How well do first-principles methods describe ErB2C2 (P4/mbm)?

Volume. Calculations give 9.9 Å³/atom with DFT-r2SCAN and 9.99 Å³/atom with DFT-PBE. Measurements give 9.97 Å³/atom (diffraction).